Calculated properties

ordered LiMg₀.₅Zn₀.₅ (No. 216) / GGA-PBE / magnetization M: 0.00 μB/atom
potassium calcium beryllium fluoride K₂CaBeF₆ (No. 225) / r²SCAN+rVV10 / V/N: 12.7 Å^3/atom
cadmium cyanamide (CdCN₂) (No. 166) / GGA-PBE / V/N: 13.7 Å^3/atom [experimental value: volume 13.10 Å³/atom (diffraction)]
cesium manganese hydride Cs₃MnH₅ (No. 140) / r²SCAN / magnetization M: 0.00 μB/atom
intermetallic Fe₃NiRhIr₃ (No. 160) / r²SCAN / volumetric mass density: 14.36 g/cm^3 / atomization energy per atom: 5.82 eV atom⁻¹ / Fermi-level density of states: 0.327 per eV per atom
strontium manganese palladium arsenide SrMnPdAs₂ (No. 123) / r²SCAN / formation energy: -0.85 eV atom⁻¹
barium manganate(V) (Ba₃Mn₂O₈) (No. 166), element: Mn / PBEsol+U+V (U and V by linear response) / fundamental gap from Hubbard-corrected PBEsol (PBEsol+U+V): 3.24 eV
SrFe2O(BO3)2 (R-3) / r²SCAN+U / magnetization M: 0.00 μB/atom
barium hexaselenohypodiphosphate (Ba₂P₂Se₆) (No. 14) / HSE / calculated direct band gap: 3.23 eV
lithium erbium yttrium telluride Li₂ErYTe₄ (No. 166) / rev-vdW-DF2 (remark: 4f moments left out) / magnetization M: 0.00 μB/atom
strontium tin vanadium oxide Sr₄Sn₃VO₁₂ (No. 1) / r²SCAN+U / calculated energy gap: 1.20 eV
thallium aluminum iodide TlAlI₄ (No. 31) / HSEsol / calculated energy gap: 3.83 eV
intermetallic Ta₃Mn₈Al₅ (No. 221) / r²SCAN / formation energy: -0.24 eV atom⁻¹
Cr₃RuO₆(OH)₂ (No. 12) / r²SCAN / volumetric mass density: 5.24 g/cm^3 / formation energy ΔEcp relative to the most competing phases: 18 meV per atom / atomization energy per atom: 4.97 eV atom⁻¹ / Fermi-level density of states: 0.10 per eV per atom
Na2TiO3 (Cc) / r²SCAN / V/N: 14.7 Å^3/atom
intermetallic GdNiAl₂ (No. 63) / r²SCAN / volumetric mass density: 6.22 g/cm^3 / formation energy ΔEcp relative to the most competing phases: -25 meV per atom / atomization energy per atom: 4.60 eV atom⁻¹ / Fermi-level density of states: 0.45 per eV per atom
calcium ruthenium phosphide CaRu₂P₂ (No. 139) / r²SCAN / shear modulus G: 81.9 GPa / Young's modulus: 195 GPa
manganese cobalt iridium silicide MnCoIrSi (No. 119) / r²SCAN / volumetric mass density: 11.09 g/cm^3 / formation energy ΔEcp relative to the most competing phases: 237 meV per atom / atomization energy per atom: 5.27 eV atom⁻¹ / Fermi-level density of states: 0.48 per eV per atom
PtPb (P63/mmc) / r²SCAN / shear modulus G: 34 GPa / Young's modulus: 92 GPa
sodium lanthanum aluminum phosphide Na₃LaAl₂P₄ (No. 10) / HSE / calculated direct band gap: 1.26 eV
strontium lutetium zinc oxide SrLu₂ZnO₅ (No. 156) / HSEsol / V/N: 13.3 Å^3/atom
intermetallic LiCaAu (No. 216) / r²SCAN / formation energy: -0.48 eV atom⁻¹
ordered BSe₀.₂₅S₀.₇₅ (No. 166) / r²SCAN / formation energy: -0.40 eV atom⁻¹
lutetium platinum beryllium silicide LuPt₂BeSi (No. 129) / the learned potential PET-MAD, at its own relaxed structure and not DFT's / equilibrium volume predicted by a machine-learned interatomic potential: 15.76 Å^3/atom / E_f (MLIP energies, MLIP-relaxed geometries): -1.006 eV atom⁻¹ / MLIP energy above competing phases (MLIP-relaxed structures): 58 meV per atom
iron antimonate (FeSbO₄) (No. 109), transition: Néel / r²SCAN+U fit to orders, Monte Carlo / Néel temperature from energy mapping: 179 K
lanthanum copper phosphide LaCu₅P₃ (No. 63) / r²SCAN / formation energy: -0.52 eV atom⁻¹
EuGa (C2/m) / GGA-PBE / formation energy: -0.50 eV atom⁻¹
AgBiOS (No. 31) / HSE / calculated direct band gap: 1.85 eV / volumetric mass density: 8.31 g/cm^3 / formation energy ΔEcp relative to the most competing phases: 13 meV per atom
cerium titanium sulfide CeTiS₂ (No. 164) / GGA-PBE / volumetric mass density: 5.53 g/cm^3 / formation energy ΔEcp relative to the most competing phases: 230 meV per atom / atomization energy per atom: 5.49 eV atom⁻¹ / Fermi-level density of states: 1.49 per eV per atom
KNa₂PO₄ (No. 121) / DD-r²SCANH / calculated energy gap: 8.92 eV
niobium oxide Nb₄O₅ (No. 119) / r²SCAN / volumetric mass density: 6.77 g/cm^3 / atomization energy per atom: 6.81 eV atom⁻¹ / Fermi-level density of states: 0.23 per eV per atom
Th₇B₂C₃ (No. 10) / r²SCAN / V/N: 21.9 Å^3/atom